First-principles data

Compound & Symmetry & Theory & Volume [Å³/atom] & experiment \\
\hline
ReO3-type aluminum fluoride & - & DFT (LDA) & 11.2 & AlF3 (R-3c): volume 10.90 Å³/atom (diffraction) \\
InGaSSe & R3m & optB88-vdW & 26.4 & - \\